Computed values

1. ordered Ga$_{0.25}$Al$_{0.75}$As in Pmm2, #25: GGA-PBEsol average high-frequency dielectric constant 10.39, isotropically averaged refractive index n(λ → ∞) 3.224; vs experimental value: Ga0.25Al0.75As (alloy, F-43m): refractive index 3.027 (film, at 1550 nm, m-line grating coupling)
2. Zn$_{2}$GeO$_{4}$ in Imma, #74, with the lattice vectors of Zn$_{2}$SiO$_{4}$: r²SCAN+D3(BJ) average high-frequency dielectric constant 3.998, isotropically averaged refractive index n(λ → ∞) 2.000; vs experimental value: unstrained Zn2GeO4 (R-3): refractive index 1.769 (at 589 nm, middle principal value)
3. YCuO$_{2}$ in C2/m, #12: r²SCAN+D3(BJ)-ATM average high-frequency dielectric constant 4.637, isotropically averaged refractive index n(λ → ∞) 2.153
4. LiHgI3 in C2/m: r²SCAN average high-frequency dielectric constant 4.828, isotropically averaged refractive index n(λ → ∞) 2.197
5. PbS in P2$_{1}$/m, #11, under 1.5 GPa: HLE16 average high-frequency dielectric constant 7.037, isotropically averaged refractive index n(λ → ∞) 2.653; vs experimental value: PbS (Fm-3m) at ambient pressure: electronic permittivity 17.2, refractive index 4.24 (at 1900 nm)
6. ZnInAlS$_{4}$ in I$\bar{4}$, #82, under biaxial strain of +3% in the (100) plane: r²SCAN+D3(BJ)-ATM average high-frequency dielectric constant 5.051, isotropically averaged refractive index n(λ → ∞) 2.247
7. MgO in P3m1, #156, strained +3.6% in shear between [1$\bar{1}$00] and [11$\bar{2}$0]: r²SCAN+D4 average high-frequency dielectric constant 2.833, isotropically averaged refractive index n(λ → ∞) 1.683; vs experimental value: unstrained MgO (Fm-3m): refractive index 1.74 (at 589 nm); unstrained MgO (phase not stated): electronic permittivity 2.95 (square of refractive index, labelled sodium D line)
8. BaSnO$_{3}$ in Pnma, #62: r²SCAN+D3(BJ)-ATM average high-frequency dielectric constant 3.432, isotropically averaged refractive index n(λ → ∞) 1.853; vs experimental value: BaSnO3 (Pm-3m): refractive index 2.35 (single crystal, at 355 nm, melt-grown, ellipsometry); BaSnO3 (cubic perovskite, Pm-3m): electronic permittivity 3.39 (single crystal, melt-grown, ellipsometry)
9. ordered AgGaS$_{1.5}$Te$_{0.5}$ in C2, #5: GGA-PBEsol (remark: doubtful) average high-frequency dielectric constant 8.796, isotropically averaged refractive index n(λ → ∞) 2.966
10. CuAl$_{2}$Se$_{3}$I in Cm, #8: r²SCAN+D3(BJ) average high-frequency dielectric constant 5.791, isotropically averaged refractive index n(λ → ∞) 2.406
11. RbPbSbCl6 in P312, at 1 GPa: BLYP average high-frequency dielectric constant 3.385, isotropically averaged refractive index n(λ → ∞) 1.840, signed birefringence (n$_{ε}$ − n$_{ω}$) -0.168
12. LiLaYC$_{3}$O$_{9}$F in P3m1, #156: GGA-PBEsol average high-frequency dielectric constant 3.245, isotropically averaged refractive index n(λ → ∞) 1.801, signed birefringence (n$_{ε}$ − n$_{ω}$) -0.198